DFT results

1. Sn$_{3}$Te$_{4}$ [R$\bar{3}$m, No. 166]: r2SCAN+rVV10 mean atomic volume 31.8 A^3/atom
2. AgZn2AlTe4 [I-42m]: r2SCAN meta-GGA mean atomic volume 29.6 A^3/atom
3. Mg$_{2}$GeO$_{4}$ [C2/m, No. 12]: r2SCAN meta-GGA mean atomic volume 11.1 A^3/atom [observed: Mg2GeO4 (Fd-3m): volume 10.01 Å³/atom (diffraction)]
4. Bi4Te2S [R-3m]: r2SCAN+D4 mean atomic volume 33.0 A^3/atom
5. SbSe$_{2}$ [C2/m, No. 12]: rev-vdW-DF2 mean atomic volume 27.2 A^3/atom
6. SrPo [Fm$\bar{3}$m, No. 225]: HSE06 hybrid DFT mean atomic volume 40.2 A^3/atom [observed: volume 39.23 Å³/atom (diffraction)]
7. ThCu$_{2}$K$_{2}$S$_{4}$ [C2/m, No. 12]: r2SCAN meta-GGA mean atomic volume 23.2 A^3/atom
8. ordered ZnTe$_{0.75}$S$_{0.25}$ [Pmn2$_{1}$, No. 31]: HSEsol mean atomic volume 25.6 A^3/atom
9. orthorhombic Nb$_{2}$BaO$_{6}$ [C222$_{1}$, No. 20]: r2SCAN meta-GGA mean atomic volume 13.8 A^3/atom [observed: volume 13.76 Å³/atom (diffraction)]
10. In$_{2}$TlLi [Fm$\bar{3}$m, No. 225]: r2SCAN+rVV10 mean atomic volume 24.5 A^3/atom
11. Mo$_{2}$TaO$_{6}$ [P4$_{2}$/mnm, No. 136]: HSE06 hybrid DFT mean atomic volume 11.6 A^3/atom
12. Al$_{3}$YN$_{4}$ [Cm, No. 8]: HSE06 hybrid DFT mean atomic volume 12.2 A^3/atom
13. Y$_{3}$CSe$_{2}$ [P$\bar{3}$m1, No. 164]: rev-vdW-DF2 mean atomic volume 21.1 A^3/atom
14. BeCu$_{2}$GeSe$_{4}$ [I$\bar{4}$2m, No. 121]: r2SCAN meta-GGA mean atomic volume 20.3 A^3/atom
15. Ga$_{5}$Pd$_{2}$Mg$_{5}$ [C2/m, No. 12]: r2SCAN meta-GGA mean atomic volume 18.0 A^3/atom
16. Cu$_{2}$Se$_{3}$ [Fdd2, No. 43]: HSE06+D3 mean atomic volume 19.4 A^3/atom
17. Cu$_{4}$RbSe$_{3}$ [P4/mmm, No. 123]: r2SCAN+rVV10 mean atomic volume 19.7 A^3/atom
18. Nb$_{2}$Te [P4/nmm, No. 129]: vdW-DF3-opt2 mean atomic volume 21.4 A^3/atom
19. V$_{2}$Cu$_{3}$O$_{8}$ [P$\bar{1}$, No. 2]: PBE0 mean atomic volume 12.7 A^3/atom [observed: volume 11.98 Å³/atom (diffraction)]
20. Ti$_{2}$Rb$_{2}$O$_{5}$ [C2/m, No. 12]: HSE06 hybrid DFT mean atomic volume 16.7 A^3/atom
21. GdAg2In [Fm-3m]: r2SCAN meta-GGA mean atomic volume 21.4 A^3/atom [observed: volume 21.12 Å³/atom (diffraction)]
22. MAX-phase AlHf$_{2}$C: r2SCAN meta-GGA mean atomic volume 16.5 A^3/atom
23. Heusler TiCo$_{2}$Si: r2SCAN meta-GGA mean atomic volume 11.6 A^3/atom
24. Ga$_{5}$Sc$_{3}$O$_{12}$ [Ia$\bar{3}$d, No. 230]: HSE06 hybrid DFT mean atomic volume 10.7 A^3/atom
25. Sc2BiSe [R-3m]: vdW-DF-cx mean atomic volume 22.9 A^3/atom
26. VMnCsF$_{6}$ [Imma, No. 74]: r2SCAN+U mean atomic volume 16.6 A^3/atom
27. Pt7Sn [Fm-3m]: r2SCAN meta-GGA mean atomic volume 15.8 A^3/atom
28. Lu6WO12 [R-3]: r2SCAN meta-GGA mean atomic volume 12.9 A^3/atom
29. Tl$_{4}$LiF$_{5}$ [I4/m, No. 87]: r2SCAN meta-GGA mean atomic volume 18.2 A^3/atom
30. CuTiGeAs [P4/nmm, No. 129]: r2SCAN meta-GGA mean atomic volume 15.1 A^3/atom
31. AlTi2O5 [Cmcm]: HSEsol mean atomic volume 10.7 A^3/atom
32. CoFeHo [Imma, No. 74]: r2SCAN meta-GGA mean atomic volume 15.7 A^3/atom